Computed values

We ran AM05 on AlGa4 (space group P4/nbm) and found that its N(E) within ~0.2 eV of EF is 0.396 states/eV per atom.
We ran PET-OMat-S (machine-learned potential) on MgCd2ZnS4 (space group Pm) ((001)-plane biaxial strain: +1.2%) and found that its E_strained − E_unstrained is 1.920 meV/atom and its mean in-plane stress (negative in compression) is 1.052 GPa.
We ran r2SCANh on Ge9Si (space group I-4m2) (shear strain of +1.5% between the [100] and [001] directions) (remark: doubtful: the step to a band edge, which was taken from another method's bands, may not hold here) and found that its calculated band-gap energy is 0.81 eV.
We ran PET-MAD-S 1.6+D3(BJ) (machine-learned potential) on InAlAsBi (space group Pmm2) ((100)-plane biaxial strain: -1%) and found that its average volume per atom is 29.2 Å^3/atom.
When Al2AsSb (space group P-4m2) is calculated with PBE, the calculated lowest direct bandgap is 0.675 eV.
When unstrained SiO2 (phase not stated) is measured, the band gap is 9.0 eV (indirect). We ran LAK on SiO2 (space group Pna2_1) (uniaxial [001] strain of +1.6%) and found that its calculated band-gap energy is 5.96 eV.
When CuCo5S8 (space group F-43m) ((111)-plane biaxial strain: +1%) is calculated with PBEsol, the cell parameter a is 9.261 Å, the mass per unit volume is 5.141 g/cm3, the average distance from each atom to its closest neighbor is 2.175 Å, the shortest bond length from Cu to its first coordination sphere is 2.203 Å, the distance from Cu to its farthest first-shell neighbor is 2.209 Å and the out-of-plane strain normal to (111) is -1.097 %.
When CoPd2Au2Cu (space group Pm) is calculated with PBEsol, the N(E) within ~0.2 eV of EF is 0.988 states/eV per atom, the near-EF spin polarization is -64.27 % and the highest spin magnetic moment among all atomic sites is 1.994 μ_B.
Measurements on GaP (P63mc) find a = 3.839, c = 6.34 Å (nanostructure, powder X-ray diffraction). Measurements on unstrained GaP (F-43m) find a density of 4.14 g/cm³. When wurtzite GaP (space group P63mc) (+0.75% biaxial strain in the (0001) plane) is calculated with r2SCAN, the cell parameter a is 3.871 Å, the c lattice constant is 6.321 Å, the mass per unit volume is 4.077 g/cm3, the average distance from each atom to its closest neighbor is 2.370 Å, the shortest bond length from Ga to its first coordination sphere is 2.370 Å and the distance from Ga to its farthest first-shell neighbor is 2.371 Å.
We ran PET-MAD-S 1.6 (machine-learned potential) on NbMoN2 (space group P-6m2) and found that its E_form is -0.76 eV atom⁻¹.
We ran PBE on Si7C (space group P-43m) and found that its bulk modulus B is 104 GPa.
When Sr4AlVO8 (space group C2/m) is calculated with PBE (remark: doubtful), the electron effective mass m* is 1.63 m₀.
We ran PBE on VTi3Si2Ge2 (space group Pm) and found that its average volume per atom is 15.3 Å^3/atom.
Experiment gives NaO (P-62m) a volume of 12.48 Å³/atom (diffraction). When NaO (space group Immm) is calculated with PBE, the average volume per atom is 13.8 Å^3/atom.
When TaNbO5 (space group Cm) ((001)-plane biaxial strain: -2.25%) is calculated with PBE, the average volume per atom is 18.1 Å^3/atom.
When TiMo (space group Pm-3m) is calculated with WC, the average volume per atom is 15.5 Å^3/atom.
We ran revTPSS on Ru2GaBi (space group P2_1) and found that its N(E) within ~0.2 eV of EF is 0.720 states/eV per atom.
When LaYO3 (space group P3m1) is calculated with PBEsol, the electron effective mass m* is 0.96 m₀.
When ZrWN2 (space group P-3m1) is calculated with PET-OMat-S (machine-learned potential), the Voigt–Reuss–Hill shear modulus is 194.2 GPa, the modulus of elasticity (Hill average) is 476.3 GPa, the elastic modulus C11 is 479.5 GPa, the elastic modulus C12 is 157.6 GPa, the elastic modulus C13 is 175.8 GPa and the elastic modulus C33 is 663.2 GPa.
Measurements on unstrained PbCl2 (Pnma) find a volume of 25.91 Å³/atom (diffraction). We ran r2SCAN on orthorhombic PbCl2 (uniaxial [100] strain of +1.6%) and found that its average volume per atom is 26.9 Å^3/atom.
When Sr2TiRuO6 (space group I4/m) ((001)-plane biaxial strain: +1.2%) is calculated with PBE, the out-of-plane strain normal to (001) is -0.814 %.
We ran PBE on V4W4SnSi3 (space group P-43m) (on the lattice of V4Co4SnSi3) and found that its net magnetic moment μ is 0.28 μ_B/atom.
We ran HSEsol on Ge3Si (space group P-4m2) ((100)-plane biaxial strain: -1%) and found that its calculated lowest direct bandgap is 1.011 eV.
When HfSn3O6 (space group P4/mmm) (at 6 gigapascals) is calculated with revTPSS, the average volume per atom is 13.2 Å^3/atom.
When Al3PAs2 (space group P3m1) is calculated with r2SCAN, the E_form is -0.66 eV atom⁻¹.
Experiment gives SrTiO3 (cubic perovskite, Pm-3m) a smallest direct gap of 3.75 eV. When SrTiO3 (space group Amm2) is calculated with PBEsol+U (remark: doubtful), the calculated lowest direct bandgap is 2.614 eV.
We ran SevenNet-l3i5 (machine-learned potential) on Sr2AlNbO6 (space group P4/mmm) ((100)-plane biaxial strain: -3%) and found that its average volume per atom is 12.0 Å^3/atom.
When Si3Sn (space group Cm) (same cell size and shape as Ga3Sn) is calculated with PBEsol (remark: without LO-TO splitting), the top zone-centre optical mode is 312 cm⁻¹.
When CoAl4 (space group C2/m) (at 10 GPa) is calculated with EAM (force field), the average volume per atom is 14.0 Å^3/atom.
As measured, Si0.75Ge0.25 (diamond-type random alloy, Fd-3m) has a highest zone-centre phonon of 502 cm⁻¹ (film, 300 K, Raman scattering). We ran Tersoff (force field) on GeSi3 (space group P-4m2) (+2% biaxial strain in the (100) plane, other dimensions held) (remark: without LO-TO splitting) and found that its top zone-centre optical mode is 495 cm⁻¹.
When ScGe2SbTe5 (space group P3m1) ((0001)-plane biaxial strain: +3%) is calculated with LDA, the calculated lowest direct bandgap is 0.320 eV.
When CdHgBr2I2 (space group P-4m2) ((001)-plane biaxial strain: +3%) is calculated with PBE+D3(BJ), the softest optical mode frequency at q = 0 (negative if unstable) is 16.25 cm⁻¹.